According to WC, Al2CS (R3m) (-3.6% biaxial strain in the (0001) plane) has a calculated band gap of 0.58 eV.
According to PBE+D3(BJ), wurtzite ZnO (P6₃mc, No. 186) (+1.5% equibiaxial strain in (0001)) has a volume of 12.3 Å³ per atom. When unstrained ZnO (P63mc) is measured, the volume is 11.80 Å³/atom (diffraction).
At the PBEsol level, Au₃InBi₄ (P3̄m1, No. 164) (fixed Au₃InSn₄ cell) shows a density of states within about 0.4 eV of the Fermi level of 0.400 states/eV per atom.
According to PBE, HfTiSbP (P3m1, No. 156) (P3m1 ordering, 25% unlike pairs) has a density of 8.095 g/cm³, a mean distance to the nearest neighbour of 2.592 Å, a lattice constant a of 3.729 Å and a lattice constant c of 25.83 Å.
According to revPBE, a sheet of GeS has an ionization potential of 5.12 eV.
According to LDA, Ta₃WC₄ (P2/m, No. 10) has a density of 15.10 g/cm³ and a mean distance to the nearest neighbour of 2.195 Å.
According to PBEsol, Ge (C2/m, No. 12) has a volume of 18.4 Å³ per atom. In the lab, Ge (Fd-3m) shows a volume of 22.63 Å³/atom (298 K, diffraction).
According to LDA (VWN), VPtS₂Se₂ (P3̄m1, No. 164) has a net magnetic moment of 0.21 μB per atom.
According to PET-OMat-S (machine-learned potential), Co₄Pt₃Pd (Pmmm, No. 47) (at 16 GPa) has a volume of 12.3 Å³ per atom.
At the PBE+D3(BJ) level, ordered HfS₁.₅Se₀.₅ (P3m1, No. 156) (applied [0001]–[112̄0] shear of +1.12%) shows a mean distance to the nearest neighbour of 2.562 Å, a shortest distance from Hf to its first shell of neighbours of 2.532 Å and a longest distance from Hf to its first shell of neighbours of 2.669 Å.
According to rev-vdW-DF2, a nanosheet of Ge₂MnSe₄ has a density of states within about 0.2 eV of the Fermi level of 0.309 states/eV per atom, a spin polarisation near the Fermi level of -64.60 % and a largest spin moment on one atom of 2.916 μB.
According to PBE, alpha-Ga4GeO8 (C2/m) has a formation energy of -1.80 eV per atom.
At the PBE level, NaTiNBr (R3m, No. 160) (+2% equibiaxial strain in (112̄0)) shows a calculated band gap of 0.00 eV.
At the PBEsol level, YAs₃O₈ (Cm, No. 8) shows a mean distance from the Y site to its 9 nearest neighbours of 2.425 Å.
According to PBE, InP₃O₉ (Cc, No. 9) (-0.5% equibiaxial strain in (001)) has a calculated band gap of 4.43 eV. Experiment gives unstrained InP3O9 (phase not stated) a band gap of 5.6 eV.
At the vdW-DF-cx level, W3MoGeSi7 (Pm) (-2% biaxial strain in the (010) plane) shows a calculated band gap of 0.00 eV.
According to r2SCAN+D3(BJ), NbTi₃Si₄ (Pmmm, No. 47) has a volume of 14.4 Å³ per atom.
At the PBE level, hexagonal WO₃ (P6/mmm, No. 191) shows a calculated smallest direct gap of 1.388 eV. Experiment gives WO3 (P21/c) a smallest direct gap of 3.5 eV (direct optical gap, photoelectrochemical).
At the PBEsol level, ordered In₀.₄Al₀.₆Sb (R3m, No. 160) shows a calculated band gap of 0.54 eV.
According to PBEsol, ordered Na₀.₅Li₀.₅Pd₃ (C2/m, No. 12) (-2% equibiaxial strain in (001)) has a density of states within about 0.2 eV of the Fermi level of 1.196 states/eV per atom, an energy relative to the unstrained cell of 6.280 meV/atom and a mean in-plane stress, positive in tension of -3.401 GPa.
According to PET-OMat-S (machine-learned potential), NaCrSSe (R3m, No. 160) has a bulk modulus of 53 GPa.
At the PET-OMat-S (machine-learned potential) level, hcp Ag (remark: without LO-TO splitting) shows a highest zone-center phonon frequency of 158 cm⁻¹.
At the RPBE level, CSi9 (R3m) (remark: doubtful: it includes the strain energy of another functional's geometry) shows a formation energy of 0.20 eV per atom.
At the LDA (VWN) level, a sheet of Zr2Se3S shows a mean electron effective mass of 0.34 electron masses.
At the r2SCAN level, HfGeSi₂O₈ (C2/m, No. 12) shows a mean electron effective mass of 0.45 electron masses.
According to PBE, Ru₃IrO₈ (P2/m, No. 10) has a volume of 10.7 Å³ per atom.
According to PET-MAD-S 1.6 (machine-learned potential), Ba2SrTi3O9 (Pm) (+1.6% biaxial strain in the (001) plane) has an energy relative to the unstrained cell of 3.886 meV/atom and a mean in-plane stress, positive in tension of 2.934 GPa.
At the PET-OMAD-S (machine-learned potential) level, NbMo₂CN₂ (P6̄m2, No. 187) shows a shear modulus (Hill average) of 191.7 GPa, a Young's modulus (Hill average) of 481.2 GPa, an elastic constant C11 of 542.3 GPa, an elastic constant C12 of 191.8 GPa, an elastic constant C13 of 200.7 GPa and an elastic constant C33 of 696.6 GPa.
According to SevenNet-l3i5+D3(BJ) (machine-learned potential), Cd₂MgSeTe₂ (P3m1, No. 156) has a volume of 32.0 Å³ per atom.
According to HSE06, TiSi₅N₈ (Pm, No. 6) has a calculated band gap of 3.40 eV.
According to PBEsol, PbSiN₂ (P6̄m2, No. 187) (remark: doubtful: it includes the strain energy of another functional's geometry) has a formation energy of 0.99 eV per atom.
At the r2SCANh level, HfZrS₂Se₂ (P3m1, No. 156) (-1.2% equibiaxial strain in (0001)) shows a calculated band gap of 1.02 eV.